{"compound": "tetragonal HfZn3", "space_group": "#139", "method": "r2SCAN", "ρ [g/cc]": 9.780, "average nearest-neighbor distance ⟨dNN⟩ [Å]": 2.731, "a [Å]": 4.119, "cell parameter along the c axis [Å]": 15.00, "average distance from the Zn site to its 12 nearest neighbors [Å]": 2.829}
{"compound": "tetragonal BrCsI2Sn", "space_group": "#123", "system": "under biaxial strain of +1.6% in the (001) plane", "method": "revPBE", "average in-plane stress (tensile positive) [GPa]": 0.550}
{"compound": "monoclinic Ge4Ni2PdPt", "space_group": "#6", "system": "under biaxial strain of +2% in the (001) plane", "method": "PBEsol", "mean atomic volume [Å³/atom]": 14.9}
{"compound": "CsLiCrO4", "space_group": "F-43m", "method": "PET-MAD-S 1.6 (machine-learned potential)", "remark": "without LO-TO splitting", "highest-frequency Γ mode without LO–TO splitting [cm⁻¹]": 914}
{"compound": "orthorhombic MoNb", "space_group": "#65", "system": "under biaxial strain of +1.5% in the (100) plane", "method": "PBEsol", "mean atomic volume [Å³/atom]": 16.6}
{"compound": "cubic NiTi2", "space_group": "#227", "system": "uniaxially strained by +2.4% along [001]", "method": "PBEsol", "mean atomic volume [Å³/atom]": 14.5, "measured": "unstrained NiTi2 (Fd-3m): volume 15.11 Å³/atom (diffraction)"}
{"compound": "δ-WN", "space_group": "P-6m2", "method": "PBE", "mean atomic volume [Å³/atom]": 10.4, "measured": "volume 10.23 Å³/atom (diffraction)"}
{"compound": "high tridymite (silicon dioxide)", "system": "under biaxial strain of -2.4% in the (0001) plane", "method": "PBE0@PBE", "calculated direct band gap [eV]": 7.813, "measured": "unstrained SiO2 (P42/mnm): optical gap 8.75 eV (single crystal, 290 K, optical absorption threshold)"}
{"compound": "P-gold monobromide", "system": "under biaxial strain of +1.6% in the (001) plane", "method": "PBE+D3(BJ)", "lowest optical-branch frequency at the BZ center (negative for an imaginary mode) [cm⁻¹]": 22.41, "relative permittivity εr (electronic contribution, averaged over directions)": 6.073, "static refractive index n(0) averaged over directions": 2.464}
{"compound": "trigonal N2TaV", "space_group": "#156", "system": "uniaxially strained by -3% along [0001], zero transverse strain", "method": "WC", "calculated band gap [eV]": 0.00}
{"compound": "tetragonal Ca2FeMnSi2", "space_group": "#115", "system": "[001]–[100] shear strain: +4.5%", "method": "PBEsol", "average nearest-neighbor distance ⟨dNN⟩ [Å]": 2.532, "d_min(Ca–first shell) [Å]": 2.942, "longest Ca bond length in the first coordination shell [Å]": 3.158}
{"compound": "trigonal CrN2Ta", "space_group": "#156", "method": "r2SCAN", "electronic DOS in a window of about ±0.2 eV centered on the Fermi energy [states/eV per atom]": 0.377, "average Fermi velocity [10⁵ m/s]": 4.269, "DOS spin polarization near EF [%]": 3.85, "maximum local spin moment [Bohr magnetons]": 2.005}